Calculated properties

When CsTlAs2F12 (P-1) is calculated with PBEsol, the formation energy from the elements is -2.22 eV atom⁻¹.
We ran SevenNet-0 (machine-learned potential) on Mg2Zn3O5 (R3m) and found that its cell volume per atom is 12.4 Å³ per atom.
When In$_{2}$Al$_{2}$P$_{3}$Sb (Pm) is calculated with PBEsol, the lowest ω$_{opt}$(Γ) (< 0 if imaginary) is 18.82 cm^-1.
We ran SevenNet-l3i5 (machine-learned potential) on AgMoO$_{3}$ (Pm$\bar{3}$m) and found that its cell volume per atom is 12.6 Å³ per atom.
When ordered InP$_{0.25}$As$_{0.75}$ (Cmmm) is calculated with GFN1-xTB (tight binding), the cell volume per atom is 19.5 Å³ per atom.
When an ultrathin sheet of SbI$_{3}$ (antimony(III) iodide) is calculated with PBEsol, the conduction band minimum below the vacuum level is 3.92 eV.
We ran PBE on Lu$_{2}$ScAlO$_{6}$ (R3) (remark: doubtful: it includes the strain energy of another functional's geometry) and found that its formation energy from the elements is -3.29 eV atom⁻¹.
When NiPd (Pm$\bar{3}$m) is calculated with WC (remark: doubtful: it includes the strain energy of another functional's geometry), the total energy with respect to the P4/mmm structure is 47.00 meV/atom.
We ran PET-OMat-S (machine-learned potential) on In$_{2}$Cu (Fm$\bar{3}$m) (under uniaxial strain of -0.8% in the [001] direction) and found that its cell volume per atom is 21.5 Å³ per atom.
When CoPdNi$_{2}$Si$_{8}$ (Cm) (+1.6% biaxial strain parallel to (001), zero out-of-plane strain) is calculated with PBEsol, the mean density of states in a window of roughly ±0.4 eV centred on E$_{F}$ is 0.240 states/eV per atom, the elastic strain energy is 7.381 meV/atom and the mean in-plane stress σ$_{∥}$ (positive = tensile) is 5.344 GPa.
We ran mBJ on caesium silver indium chloride double perovskite (Fm$\bar{3}$m) (under uniaxial strain of -1% in the [111] direction) (remark: doubtful) and found that its harmonic average of the effective mass of holes over crystal directions is 0.935 m_e.
We ran MACE-MPA-0+D3(BJ) (machine-learned potential) on InGaPSb (P3m1) (-1.2% biaxial strain in the (0001) plane) and found that its lowest ω$_{opt}$(Γ) (< 0 if imaginary) is 51.04 cm^-1.
We ran PBEsol on GeTiO$_{4}$ (P6$_{3}$) (at the lattice parameters of GeSiO$_{4}$) and found that its harmonic average of the effective mass of holes over crystal directions is 2.655 m_e.
When LaAlPAs (P3m1) is calculated with LDA, the elastic stiffness coefficient c$_{11}$ is 71.18 GPa, the elastic stiffness coefficient c$_{12}$ is 33.31 GPa, the elastic stiffness coefficient c$_{13}$ is 40.80 GPa, the elastic stiffness coefficient c$_{33}$ is 117.4 GPa and the elastic stiffness coefficient c$_{44}$ is -34.39 GPa.
When Pb$_{2}$HgSn$_{2}$Te$_{5}$ (P4mm) (under an applied pressure of 1 GPa) is calculated with r2SCAN, the lattice parameter along the a axis is 4.415 Å, the cell parameter along the c axis is 15.94 Å, the mass per unit volume is 7.966 g/cm^3, the average nearest-neighbor distance ⟨d$_{NN}$⟩ is 3.079 Å, the distance from lead to the closest atom in its first coordination shell is 3.069 Å and the maximum first-shell bond length around lead is 3.483 Å.
We ran revPBE on tetragonal WO3 (P4/ncc) (remark: doubtful: it includes the strain energy of another functional's geometry) and found that its formation energy from the elements is -2.00 eV atom⁻¹. Measurements on WO3 (monoclinic, P21/c) find a formation enthalpy of -842.7 kJ/mol (298 K).
We ran r2SCAN on ordered Sn$_{0.2}$Si$_{0.8}$C (I$\bar{4}$m2) (+0.75% biaxial strain parallel to (001)) and found that its calculated E$_{g}$^dir is 1.548 eV.
When Zn$_{3}$Mn (Pm$\bar{3}$m) is calculated with r2SCAN (remark: not the ground state; doubtful), the cell volume per atom is 13.9 Å³ per atom. Measurements on it find a volume of 14.38 Å³/atom (diffraction).
When MgZn$_{5}$O$_{6}$ (P3m1) (uniaxial ε_[1$\bar{1}$00] = +3%, ε$_{⊥}$ = 0) is calculated with PBEsol, the harmonic average of the effective mass of holes over crystal directions is 0.548 m_e, the elastic strain energy is 6.418 meV/atom and the uniaxial stress σ (positive in tension) is 5.908 GPa.
We ran PBE on face-centered cubic copper (+1.6% biaxial strain parallel to (001)) and found that its mass per unit volume is 8.690 g/cm^3, its average nearest-neighbor distance ⟨d$_{NN}$⟩ is 2.563 Å, its distance from copper to the closest atom in its first coordination shell is 2.563 Å, its maximum first-shell bond length around copper is 2.616 Å and its relative change in the (001) interplanar spacing is -2.487 %. Measurements on unstrained Cu (Fm-3m) find a density of 8.93 g/cm³ (wire).
When HfSiC$_{2}$ (R3m) (+1.5% biaxial strain parallel to (0001)) is calculated with PBEsol (remark: doubtful), the conduction-band effective mass is 0.86 m_e.
When Co₄NdB (P6/mmm) is calculated with PBE, the lattice parameter along the a axis is 5.101 Å and the cell parameter along the c axis is 6.820 Å. As measured, it has a = 5.094, c = 6.857 Å (diffraction).
We ran PBE on In$_{2}$ScLaO$_{6}$ (P$\bar{6}$m2) and found that its cell volume per atom is 15.3 Å³ per atom.
When Pd2NiB3 (Cmcm) (+2% uniaxial strain along [010]) is calculated with PBEsol, the maximum first-shell bond length around boron is 1.817 Å and the average lateral strain is -0.771 %.